Pb4SSeTe2 (No. 25) | DFT (PBEsol) | volume per atom 30.1 Å³ per atom
magnesite (MgCO3), -1.5% biaxial strain parallel to (11-20) | DFT (PBE) | volume per atom 9.4 Å³ per atom [expt.: unstrained MgCO3 (R-3c): volume = 9.30 Å³/atom (diffraction)]
HfTaNb4N6 (No. 156) | DFT (PBE) | volume per atom 11.1 Å³ per atom
CoSi (No. 194) | SevenNet-0 (machine-learned potential) | volume per atom 14.3 Å³ per atom
multilayer Ti3C2 MXene, under 4 GPa | GFN1-xTB (tight binding) | volume per atom 12.0 Å³ per atom
ZrMo3S8 (No. 25), +1.2% biaxial strain parallel to (010) | PBE+D3(BJ) | volume per atom 18.5 Å³ per atom
ZrGeO4 (No. 4) | DFT (PBE) | volume per atom 11.0 Å³ per atom [expt.: ZrGeO4 (I41/a): volume = 10.41 Å³/atom (diffraction)]
TlGaSSe (No. 187), ε_[11-20] = +3%, uniaxial | rVV10 | volume per atom 27.5 Å³ per atom
Pb2STe (P3m1) | DFT (PBEsol) | volume per atom 29.9 Å³ per atom
Lu2TaNbO8 (P2), -2.4% biaxial strain in the (010) plane | MACE-MPA-0 (machine-learned potential) | volume per atom 12.1 Å³ per atom
InZnH3 (Pm-3m) | DFT (PBEsol) | volume per atom 10.9 Å³ per atom
InB2As3 (No. 36), under 16 GPa | DFT (r2SCAN) | volume per atom 15.3 Å³ per atom
MgZnW2O6 (No. 146) | DFT (r2SCAN) | volume per atom 10.6 Å³ per atom
Ba3Sn2 (P43212), -0.5% uniaxial strain along [001] | DFT (r2SCAN) | volume per atom 40.0 Å³ per atom
Pb2ZrTiO6 (No. 25) | DFT (PBEsol) | volume per atom 13.5 Å³ per atom
Ga3PAsSb (No. 156) | DFT (PBEsol) | volume per atom 23.7 Å³ per atom
Cd2Zn3Se4Te (No. 44), +3% biaxial strain parallel to (001) | DFT (PBE) | volume per atom 27.7 Å³ per atom
stannite Cu2ZnGeS4 (No. 121) | DFT (r2SCAN) | volume per atom 18.5 Å³ per atom
ordered Sc0.5Ga0.5N (No. 164) | PET-OMAD-S (machine-learned potential) | volume per atom 10.3 Å³ per atom
cubic GeTe | DFT (PBE) | volume per atom 27.2 Å³ per atom [expt.: volume = 27.16 Å³/atom (diffraction)]
beta-quartz SiO2, -2.4% biaxial strain parallel to (10-10) | optB88-vdW | volume per atom 13.7 Å³ per atom [expt.: unstrained SiO2 (P6222): volume = 13.23 Å³/atom (diffraction)]
Zn3STe2 (No. 21), -2.4% biaxial strain parallel to (001) | MACE-MPA-0 (machine-learned potential) | volume per atom 25.8 Å³ per atom
GaAl2P3 (No. 44) | optB88-vdW | volume per atom 20.9 Å³ per atom
GeO2 (R32) | rigid-ion Morse (force field) | volume per atom 20.3 Å³ per atom [expt.: GeO2 (P42/mnm): volume = 9.20 Å³/atom (diffraction)]